formula & space group & system & theory & remark & result & expt. \\
\hline
orthorhombic VHfSe4 & Cmmm, No. 65 & +2% strain applied along the [100] axis & PET-OMat-S (machine-learned potential) & - & E_strain 3.284 meV/atom; σ_uniaxial (tensile > 0) 2.187 GPa & - \\
Ge5SiN8 & R-3m & - & LDA & - & mean atomic volume 9.4 Å³/atom & - \\
monoclinic Sn3GeSi2N8 & Pm, No. 6 & - & PBE & - & mean atomic volume 13.9 Å³/atom & - \\
lead(II) bromide (PbBr2) & - & 2D sheet & HSE06@PBE & - & electron affinity 3.93 eV & - \\
orthorhombic MoCr2O9 & Cmmm, No. 65 & - & r2SCAN & - & calculated energy gap 0.00 eV & - \\
SrCaTi2O6 & Fm-3m & - & rigid-ion Morse (force field) & - & mean atomic volume 11.7 Å³/atom & - \\
FeSe & - & sheet & PET-OMAD-S (machine-learned potential) & - & min. optical phonon freq. at Γ (imag. as negative) 139.2 cm^-1 & - \\
rhombohedral ordered Hf0.2Ti0.8N & R-3m, No. 166 & +1.5% strain applied along the [11-20] axis & GFN1-xTB (tight binding) & - & mean atomic volume 9.4 Å³/atom & - \\
delta-tungsten carbide & - & - & r2SCAN & - & ρλ figure of merit for c-axis transport 32.18 10⁻¹⁶ Ω m² & - \\
tetragonal SnBaO2 & P4mm, No. 99 & - & r²SCAN+rVV10 & - & mean atomic volume 18.0 Å³/atom & - \\
cubic hafnia & Fm-3m, No. 225 & - & PBEsol & - & polycrystalline shear wave velocity 3.304 km s⁻¹; Debye characteristic temperature from elastic data 501.6 K & HfO2 (P21/c): Debye temperature 484 K (polycrystal, from elastic constants, from sonic-resonance elastic moduli) \\
PtMoSe2Te2 & P3m1 & - & HSEsol & - & calculated energy gap 0.00 eV & - \\
cubic ordered Ba0.75Sr0.25O & Pm-3m, No. 221 & +4.5% strain applied along the [001] axis & GLLB-SC & - & effective mass of electrons 0.55 m_e & - \\
orthorhombic Be3HgS2Se2 & Pmm2, No. 25 & - & HSE06@PBE & - & calculated energy gap 2.36 eV & - \\
kalsilite (AlKSiO4) & P6_3, No. 173 & -3% (11-20) biaxial strain & GLLB-SC & doubtful & hole eff. mass (directional harmonic avg.) 2.388 m_e & - \\
orthorhombic SnPbSSe & Pmm2, No. 25 & -3% strain applied along the [001] axis & PBEsol & - & a-axis length 4.247 Å; cell length b 5.918 Å; unit-cell parameter c 4.147 Å; D_calc 6.959 g/cm3; mean NN distance 2.866 Å; shortest Se–neighbor distance in the first coordination shell 2.950 Å & - \\
tetragonal Pb3CdSeTe3 & P4/mmm, No. 123 & keeping the CdHg3SeTe3 lattice & PW91 & doubtful & density of states N(E) averaged over approximately EF ± 0.2 eV 0.068 states/eV per atom & - \\
otavite (cadmium carbonate) & R-3c, No. 167 & +1.5% (0001) biaxial strain & PBEsol & - & mean atomic volume 11.6 Å³/atom & unstrained CdCO3 (R-3c): volume 11.39 Å³/atom (diffraction) \\
hexagonal TiWS2Te2 & P-6m2, No. 187 & - & PBE+D3(BJ) & - & total magnetic moment per atom 0.06 Bohr magnetons per atom & - \\
Pb6ZnSe7 & R-3m & +3.6% uniaxial strain along [0001], other dimensions held & PBEsol & - & mean NN distance 3.008 Å; shortest Zn–neighbor distance in the first coordination shell 2.790 Å; longest Zn–X distance (X = first-shell neighbor) 2.790 Å & - \\
NiAl5 & C2/m & -4.5% uniaxial strain along [100] & EAM (force field) & - & E_strain 11.78 meV/atom; σ_uniaxial (tensile > 0) -5.546 GPa & - \\
Sn2SeTe & Cm & -1.5% uniaxial strain along [001] & rSCAN & - & E_strain 1.026 meV/atom; σ_uniaxial (tensile > 0) -0.676 GPa & - \\
orthorhombic HfSi3O8 & Fmm2, No. 42 & at 3 gigapascals & PET-OMat-S (machine-learned potential) & - & mean atomic volume 20.1 Å³/atom & - \\
trigonal Mo2WN3 & P-3m1, No. 164 & - & r2SCAN & - & density of states N(E) averaged over approximately EF ± 0.4 eV 0.455 states/eV per atom & - \\